First-principles data

Ag$_3$Mg$_3$Sc$_2$ in R3m
functional: r2SCAN
density: 5.16 g/cm³
energy above competing phases: 3 meV/atom
cohesive energy: 2.93 eV/atom
states at Fermi level: 0.67 per eV per atom

Ga$_3$Os in P4$_2$/mnm, (111)-oriented surface
functional: r2SCAN
surface energy: 1.43 J/m2

GaSc$_3$O$_6$ in R$\bar{3}$
functional: a photodiode's simulation (drift-diffusion, with HSE06's gap and carriers and r²SCAN's spectrum)
bandwidth-efficiency product: 0.00 GHz
quantum efficiency at 850 nm: 0.00 %

Zr₂TcIn in P4/mmm
functional: r2SCAN
bulk modulus: 131 GPa

ZnZrHf$_2$N in Cmcm
functional: the Boltzmann equation for a metal (r²SCAN, scaled by Ziman's formula, with PBEsol's spin-orbit correction)
phonon-limited resistivity at 77 K by Ziman's formula in r2SCAN, with any correction for spin-orbit coupling: 7.61 μΩ cm

Sn$_2$InNa in P2$_1$2$_1$2$_1$
functional: r2SCAN
density: 5.19 g/cm³
energy above competing phases: 2 meV/atom
cohesive energy: 2.71 eV/atom

potassium aluminum tetrafluoride (KAlF$_4$) in P2$_1$/m
functional: r2SCAN
lattice thermal conductivity in its best direction at 300 K by the Boltzmann equation in r2SCAN: 5.09 W/(m K)

Al$_4$CdAs$_4$S in Cm
functional: r2SCAN
calculated band gap: 0.62 eV

BiYO$_3$ in R3c
functional: r2SCAN
shear modulus: 27 GPa
Young's modulus: 68 GPa

Ba3CeS7 in Imm2
functional: strained cells' levels (r²SCAN, without spin-orbit coupling)
electrons' deformation potential: 0.6 eV

Ba2MgIr4Ge4 in Cmcm
functional: r²SCAN+rVV10
shear modulus: 51 GPa
Young's modulus: 133 GPa

NaGaSi2O6 in C2/c
functional: HSE06
calculated least direct gap: 6.56 eV
calculated band gap with spin-orbit coupling: 6.45 eV

HfSe2S in P21/m, (102) surface
functional: r²SCAN+rVV10
surface energy: 0.33 J/m2

TlDy$_3$S in Pnma, (101)-oriented surface
functional: r²SCAN+rVV10
work function: 3.27 eV

chalcopyrite-type ZGP
functional: r2SCAN
lattice thermal conductivity along a at 300 K by the Boltzmann equation in r2SCAN: 41.42 W/(m K)
lattice thermal conductivity along b at 300 K by the Boltzmann equation in r2SCAN: 41.42 W/(m K)
lattice thermal conductivity along c at 300 K by the Boltzmann equation in r2SCAN: 41.57 W/(m K)
free path beyond which half of the heat is carried at 300 K by the Boltzmann equation in r2SCAN: 509.3 nm
mean lattice thermal conductivity with one isotope of each element at 300 K by the Boltzmann equation in r2SCAN: 45.10 W/(m K)
share of the heat-carrying phonons' scattering that is by four-phonon collisions at 300 K by the Boltzmann equation in r2SCAN: 9.0 %
experimental value: thermal conductivity 35 W/(m K) (single crystal, in the basal plane), thermal conductivity 36 W/(m K) (along c, 300 K)

VCrLaCaO$_6$ in Pc
functional: r²SCAN+U
density: 5.55 g/cm³
energy above competing phases: 11 meV/atom